With HSE, we obtain for AlGa3AsSb3 (Pmm2) a cell volume per atom of 27.4 Å³/atom. Calculations on TiO2 (I4/mmm) with rigid-ion Morse (force field) yield a cell volume per atom of 24.2 Å³/atom. As measured, TiO2 (P42/mnm) has a volume of 10.41 Å³/atom (diffraction). Calculations on monoclinic ordered CdSe0.75Te0.25 (Cm) with r²SCAN yield a cell volume per atom of 30.4 Å³/atom. Calculations on cubic InTaF6 (Fm-3m) with r²SCANh yield a cell volume per atom of 25.8 Å³/atom.